Simulation summary

Compound	Space group	System	Method	Computed E_gap [eV]	measured
Al3PAsSb	Cm, no. 8	-	B3LYP	2.18	-
cubic ScN	-	-3% isotropic strain within the (110) plane	HSE06 hybrid DFT	0.63	unstrained ScN (rock salt, Fm-3m): band gap = 1.2 eV (ARPES)
Ga4InP3As2	R3m, no. 160	-	PBE0	2.25	-
B4N2PAs	R3m	+0.8% uniaxial strain along [11-20]	HSE06 hybrid DFT	0.61	-